DFT results

Compound & Space group & System & measured & Theory & Remark & Result \\
\hline
monoclinic C$_2$H$_{12}$N$_{12}$O$_4$ & C2/c, No. 15 & - & - & HSE06+D3 & - & calculated smallest direct gap 3.500 eV \\
ZrTiCo2 & Fm-3m & -0.8% biaxial strain in the (111) plane & - & DFT (r2SCAN) & - & volume 14.8 Å³ per atom \\
orthorhombic Os$_3$O$_6$Br$_5$Cl & Fmm2, No. 42 & +1% [100] uniaxial strain & - & r2SCAN+D3(BJ) & - & lattice constant a 5.299 Å; lattice constant b 15.62 Å; lattice constant c 14.84 Å; density 5.955 g/cm³; mean distance to the nearest neighbour 2.102 Å; shortest distance from O to its first shell of neighbours 1.856 Å \\
orthorhombic MgHg$_3$Se$_3$Te & Amm2, No. 38 & - & - & r2SCAN-L & - & calculated band gap 0.00 eV \\
SrSc2S3O & Cmc21 & - & - & vdW-DF2 & - & calculated smallest direct gap 1.158 eV \\
trigonal NbVI$_6$ & P-31m, No. 162 & - & - & LAK & doubtful: it includes the strain energy of another functional's geometry & formation energy -0.90 eV per atom \\
orthorhombic LaGaO$_3$ & Imma, No. 74 & - & LaGaO3 (Pnma): bulk modulus 172 GPa (isothermal equation of state from diffraction to 2.2 GPa) & DFT (PBEsol) & - & bulk modulus 179 GPa \\
Be4Zn2Se5Te & P3m1 & - & - & DFT (r2SCAN) & - & formation energy -0.79 eV per atom \\
rhombohedral B$_5$AlN$_4$P$_2$ & R3, No. 146 & - & - & PET-OMAD-S (machine-learned potential) & without LO-TO splitting & highest zone-center phonon frequency 1179 cm⁻¹ \\
orthorhombic Tb$_3$ZrP$_4$ & Cmmm, No. 65 & - & - & hybrid DFT (HSE06) & - & calculated band gap 0.00 eV \\
triclinic C$_{12}$H$_{11}$Cl$_3$CoN$_6$ & P-1, No. 2 & P = 0.5 GPa & - & DFT (LDA) & - & largest spin moment on one atom 2.470 μB \\
rhombohedral CaYSe$_2$ & R-3m, No. 166 & - & - & vdW-DF2 & - & volume 26.6 Å³ per atom \\
rhombohedral BaTl$_2$Se$_2$O$_8$ & R-3m, No. 166 & - & - & SevenNet-0 (machine-learned potential) & - & shear modulus (Hill average) 2.64 GPa; Young's modulus (Hill average) 7.41 GPa; elastic constant C11 24.92 GPa; elastic constant C12 23.22 GPa; elastic constant C13 5.13 GPa; elastic constant C33 12.46 GPa \\
orthorhombic LaYMnRh$_2$ & Pmmm, No. 47 & - & - & SevenNet-l3i5 (machine-learned potential) & - & formation energy -0.64 eV per atom \\
rhombohedral NaScAg$_2$Cl$_6$ & R3, No. 146 & P = 6 GPa & - & DFT (PBEsol) & - & volume 20.4 Å³ per atom \\
orthorhombic SiO$_2$ & P2$_1$2$_1$2$_1$, No. 19 & under biaxial strain of -0.5% in the (001) plane & - & DFT (PBEsol) & - & longest distance from O to its first shell of neighbours 1.621 Å; strain normal to the (001) plane -0.057 % \\
C6H14N4O4Se2 & P-1 & - & - & rVV10 & - & lowest optical phonon at the zone centre (negative if imaginary) 48.41 cm⁻¹ \\
rhombohedral SnSiO$_4$ & R3m, No. 160 & - & - & MACE-MPA-0 (machine-learned potential) & doubtful: the cells may differ in a second way, such as a distortion that only some of them made, so their differences needn't come from the stated change & volume 19.0 Å³ per atom \\
GaScO3 & R3m & - & - & SCAN & - & volume 11.6 Å³ per atom \\
rhombohedral MnNi$_2$Al$_4$ & R-3m, No. 166 & - & - & SevenNet-0 (machine-learned potential) & - & bulk modulus 122 GPa \\
triclinic SnC$_2$N$_2$Se$_2$ & P-1, No. 2 & P = 1 GPa & - & hybrid DFT (HSE06) & - & calculated band gap 2.83 eV \\
trigonal Ca$_2$ZnS$_3$ & P-3m1, No. 164 & - & - & MACE-MPA-0 (machine-learned potential) & - & formation energy -1.56 eV per atom \\
tetragonal Fe$_2$Ni$_9$Pb & P4/mmm, No. 123 & - & - & hybrid DFT (HSE06) & - & density of states within about 0.4 eV of the Fermi level 0.257 states/eV per atom; spin polarisation near the Fermi level -0.47 %; largest spin moment on one atom 3.554 μB \\
Rb3NbO8 & I-42m & on the lattice of K3NbO8 & unstrained Rb3NbO8 (I-42m): highest zone-centre phonon 838 cm⁻¹ (powder, Raman) & DFT (r2SCAN) & without LO-TO splitting & highest zone-center phonon frequency 924 cm⁻¹ \\